When KScTi$_2$O$_6$ (space group Imm2) is calculated with DD-r2SCANH, the calculated electronic band gap is 4.18 eV.
We ran optB88-vdW on Cd$_4$SSe$_2$Te (space group Cm) and found that its average electron effective mass is 0.06 m0.
We ran GGA-PBEsol on Rb4HCl2Br (space group P2/m) (-0.5% uniaxial strain along [100]) (remark: without LO-TO splitting) and found that its highest optical phonon frequency at Γ is 435 1/cm.
We ran OFR2 on Zr3SeS2 (space group R32) and found that its volume is 18.3 A^3/atom.
We ran GGA-PBEsol on Mg$_2$RhAlIn$_2$ (space group C2/m) and found that its shear sound speed (polycrystalline) is 2.364 km/s and its Debye temperature Θ$_D$ from the average sound velocity is 293.7 K.
When ZrZn$_6$ (space group Fm$\bar{3}$m) is calculated with GGA-PBEsol, the volume is 17.8 A^3/atom.
We ran HSE on CaPdAu$_6$ (space group I4/mmm) and found that its lowest optical-branch frequency at the BZ center (negative for an imaginary mode) is 50.07 1/cm.
We ran r2SCAN+SOC on TaWInC (space group P$\bar{6}$m2) and found that its DOS near E$_F$ (about ±0.2 eV) is 0.426 states/eV per atom.
When dimagnesium silicate (space group P$\bar{3}$m1) is calculated with SevenNet-l3i5 (machine-learned potential), the volume is 10.8 A^3/atom. In experiments on Mg2SiO4 (Pnma), the volume is 10.36 Å³/atom (295 K, diffraction).
We ran HSE06+D3(BJ) on VHfS3Se (space group P3m1) and found that its calculated electronic band gap is 0.00 eV.
We ran GGA-PBEsol on WNi$_3$Zn$_2$ (space group P4/mmm) and found that its DOS near E$_F$ (about ±0.4 eV) is 0.533 states/eV per atom.
When CsMg2Cd2As3 (space group Pmmm) is calculated with PBEsol+D3(BJ), the hole conductivity effective mass (directional harmonic mean) is 0.151 m0.
We ran SevenNet-l3i5+D3(BJ) (machine-learned potential) on hafnium molybdate (space group P$\bar{3}$m1) and found that its volume is 16.3 A^3/atom.
We ran DFT-LDA on IrPt$_2$ (space group P$\bar{3}$m1) and found that its heat of formation is 0.06 eV atom⁻¹.
We ran GGA-PBEsol on NiCuAs (space group P4/nmm) and found that its lowest optical-branch frequency at the BZ center (negative for an imaginary mode) is 88.07 1/cm.
When Ba$_3$Zn$_2$P$_4$ (space group C2/m) is calculated with PET-MAD-S 1.6 (machine-learned potential), the lowest optical-branch frequency at the BZ center (negative for an imaginary mode) is 67.34 1/cm.
We ran GGA-PBEsol on K$_2$HgTe (space group Fm$\bar{3}$m) and found that its hole conductivity effective mass (directional harmonic mean) is 0.473 m0, its G$_H$ is 10.98 GPa, its VRH Young's modulus is 27.18 GPa, its elastic tensor component C$_{11}$ is 27.94 GPa and its elastic tensor component C$_{12}$ is 11.93 GPa.
We ran GW (G₀W₀@r2SCAN) on zinc telluride (space group F$\bar{4}$3m) and found that its calculated minimum direct band gap is 2.452 eV. In the lab, it shows a band gap of 2.26 eV.
When rock-salt tantalum monocarbide (space group Fm$\bar{3}$m) (uniaxial strain ε = +3% along [110]) is calculated with r2SCAN+SOC, the DOS near E$_F$ (about ±0.2 eV) is 0.306 states/eV per atom, the mean magnitude of the group velocity on the Fermi surface is 9.690 10⁵ m/s, the polarization-averaged intraband plasma energy is 8.306 eV, the direction-averaged ρλ is 7.104 10⁻¹⁶ Ω m² and the σ (uniaxial, tension positive) is 13.79 GPa. Measurements on unstrained TaC (Fm-3m) find a plasma energy of 7.9 eV (fit to optical phase data).
When gamma''-NbNi$_3$ (uniaxial strain ε = +0.5% along [110]) is calculated with DFT-LDA, the calculated electronic band gap is 0.00 eV.
We ran GGA-PBEsol on ordered CdS$_{0.5}$Se$_{0.5}$ (space group P$\bar{4}$m2) ((110)-plane biaxial strain: +3%) and found that its volume is 26.8 A^3/atom.
When SbGa$_3$N$_2$As$_2$ (space group P3m1) is calculated with HSE, the calculated electronic band gap is 0.00 eV.
When Al$_5$P$_2$AsBi$_2$ (space group C2) is calculated with DFT-LDA, the volume is 24.2 A^3/atom.
When Pd9InSn2 (space group P-3m1) is calculated with HSE, the bulk modulus is 161 GPa.
When NiPdSi$_4$ (space group P4/mmm) is calculated with r2SCAN+rVV10 (remark: doubtful), the DOS near E$_F$ (about ±0.4 eV) is 0.271 states/eV per atom.
When Zr$_2$SnS$_2$Se$_4$ (space group P3m1) (uniaxial strain ε = -2.4% along [11$\bar{2}$0]) is calculated with rVV10 (remark: without LO-TO splitting), the highest optical phonon frequency at Γ is 310 1/cm.
When Al$_3$PAsSb (space group Cm) is calculated with GGA-PBEsol, the volume is 24.0 A^3/atom.
When YScIn$_2$N$_4$ (space group P2/m) is calculated with HSE, the calculated minimum direct band gap is 3.175 eV.
We ran HSE on L12 Ni$_3$Fe (space group Pm$\bar{3}$m) and found that its volume is 11.3 A^3/atom. In experiments on it, the volume is 11.14 Å³/atom (diffraction).
When Cd$_3$Hg$_2$Se$_2$Te$_3$ (space group R3m) is calculated with AM05, the heat of formation is -0.35 eV atom⁻¹.
We ran r²SCAN on niobium monoarsenide (space group I4$_1$md) and found that its lattice parameter a is 3.457 Å, its cell length c is 11.76 Å, its ρ is 7.934 g/cm³, its average nearest-neighbor distance is 2.623 Å and its mean bond length at the As site for 6-fold coordination is 2.627 Å. In the lab, it shows a = 3.453, c = 11.672 Å and a density of 7.93 g/cm³ (tetragonal).
When CaZn$_2$Al (space group R$\bar{3}$m) is calculated with GGA-PBEsol, the volume is 20.3 A^3/atom.